Simulation summary

With GGA-PBEsol, we obtain for Be (P63/mmc) (+0.8% biaxial strain in the (0001) plane) an average volume per atom of 8 Å³/atom. Experiment gives unstrained Be (P63/mmc) a volume of 8.11 Å³/atom (diffraction).
With PBE+U, we obtain for lithium iron aluminum oxide (Li4FeAl3O8) (#166) an average volume per atom of 9 Å³/atom.
With r²SCAN, we obtain for GeSi7C8 (R3m) a theoretical lowest direct band-gap energy E_dir of 3.192 eV.
With GGA-PBEsol, we obtain for zinc-blende gallium(III) arsenide an average volume per atom of 23 Å³/atom. When it is measured, the volume is 22.59 Å³/atom (diffraction).
With r²SCAN, we obtain for W6Ir5Pt (Pmm2) (at 5 GPa) a near-Fermi-level density of states (DOS, window half-width ≈ 0.4 eV) of 0.534 states/eV per atom.
Calculations on ilmenite-type manganese metagermanate (at 5 GPa) with LAK yield a magnetic moment per atom of 0.0 Bohr magnetons per atom.
With PBEsol+D3(BJ), we obtain for InGaN2 (P3m1) (-1.5% uniaxial strain along [11-20]) a strain energy per atom of 2.003 meV per atom and a σ (uniaxial, tension positive) of -3.004 GPa.
With GFN1-xTB (tight binding), we obtain for 4H-silicon carbide (+1% biaxial strain in the (0001) plane) an average volume per atom of 11 Å³/atom. As measured, unstrained SiC (51-layer polytype, R3m) has a volume of 10.34 Å³/atom (diffraction).
Calculations on Zn2SeTe (Pmn21) (Pm order with 50% unlike pairs) with Stillinger-Weber (force field) yield an average volume per atom of 26 Å³/atom.
With GGA-PBEsol, we obtain for indium gallium yttrium nitride (InGa2YN4) (#156) (remark: without LO-TO splitting) a top zone-centre optical mode of 660 1/cm.
With GGA-PBE, we obtain for zinc indium aluminum oxide (Zn3InAlO6) (#160) a hole effective mass mh* harmonically averaged over directions of 1.055 m0.
With MACE-MPA-0 (machine-learned potential), we obtain for InGe2TaO6 (#225) an average volume per atom of 14 Å³/atom.
With GGA-PBEsol, we obtain for Pb2ZrTiO6 (P4/mmm) (remark: doubtful) a CBM effective mass of 0.27 m0.
Calculations on the Fe-Co-Ni compound Fe2CoNi (#123) with LAK yield a magnetic moment per atom of 2.1 Bohr magnetons per atom.
Calculations on Sr2Zr2P3Cl3 (#38) with GGA-PBE yield a ΔHf of -1.4 eV atom⁻¹.
Calculations on magnesium cadmium zinc sulfide (MgCdZnS3) (#156) with PBE+D3 yield a ΔHf of -1.0 eV atom⁻¹.